DFT results

r2SCAN meta-GGA gives monoclinic TaNbO₅ (space group P2/m) (+1% isotropic strain within the (100) plane) an average volume per atom of 13 Å^3/atom. SevenNet-0 (machine-learned potential) gives AlTaO4 (space group C2/c) an average volume per atom of 10 Å^3/atom. Experimentally, AlTaO4 (C2/m) has a volume of 11.73 Å³/atom (diffraction). DFT (PBEsol) gives rhombohedral InScGaAlO₆ (space group R3) (uniaxial [0001] strain of +0.75%) an average volume per atom of 11 Å^3/atom. PET-OMat-S (machine-learned potential) predicts that hexagonal Zr₃Al₃C₅ (space group P6₃/mmc) has an average volume per atom of 12 Å^3/atom.